Simulation summary

Crystal, Space group, System, experiment, Functional, Remark, Result
F2 Nb1 Se1, P4/mmm, -, -, SevenNet-l3i5 (machine-learned potential), -, energy of formation -1.90 eV per atom
rock-salt indium(II) telluride, -, -, volume = 29.22 Å³/atom (diffraction), r²SCAN, -, volume 30.2 Å³ per atom
C1 Mo1 N1 Nb1, Pm, lattice fixed to that of TaNbCN, -, r²SCAN, -, computed band gap 0.00 eV
Al1 Nb1 O8 Ta1 Y1, P2, -, -, GGA-PBE, -, hole mass (harmonic mean over directions) 1.880 m_e
H4 Hf1 Sc1, R-3m, -, -, GGA-PBEsol, -, density 7.317 g/cm³; mean distance to the nearest neighbour 2.020 Å; lattice constant a 3.310 Å; lattice constant c 16.32 Å; mean distance from the Hf site to its 8 nearest neighbours 2.022 Å
Bi4 Hg1 Ni1 Rb6, Pmmn, -, -, GGA-PBE, -, energy of formation -0.23 eV per atom
O6 Si2 Sn1, C222, external pressure of 4 GPa, -, GGA-PBE, -, volume 15.9 Å³ per atom
Al4P2AsSb, Pmm2, -1% biaxial strain in the (010) plane, -, r²SCAN, -, lowest optical phonon at the zone centre (negative if imaginary) 76.02 cm⁻¹
Sn3Bi2, Pn-3m, -, -, GGA-PBEsol, "doubtful: the k-mesh, or the interpolation on it, may be too coarse", density of states within about 0.2 eV of the Fermi level 0.357 states/eV per atom
O6 Pb2 Sn1 Zr1, P4/mmm, -, -, PW91, doubtful: it includes the strain energy of another functional's geometry, energy of formation -1.93 eV per atom
Cl6 Rb2 Ta1, Fm-3m, -, -, r²SCAN, -, density of states at the Fermi level 1.193 states/eV per atom; shear modulus (Hill average) 7.86 GPa; Young's modulus (Hill average) 20.04 GPa; elastic constant C11 22.00 GPa; elastic constant C12 11.24 GPa; elastic constant C44 10.14 GPa
nickel monoxide, P4_2/mmc, lattice fixed to that of CuO, -, GGA-PBEsol, -, net moment 0.00 μB per atom
PbGeO2, Cm, -, -, LDA, -, computed band gap 1.42 eV
C3 Hf1 Ta2, I4/mmm, uniaxial [100] strain of -0.8%, -, WC, -, density of states within about 0.2 eV of the Fermi level 0.283 states/eV per atom
As1 Cl2 Cu3 P2, Fmm2, external pressure of 3 GPa, -, GGA-PBE, -, volume 19.5 Å³ per atom
As1 Co3 Mn3 P2, P-6, -, -, PET-OMat-S (machine-learned potential), without LO-TO splitting, top optical phonon 392 cm⁻¹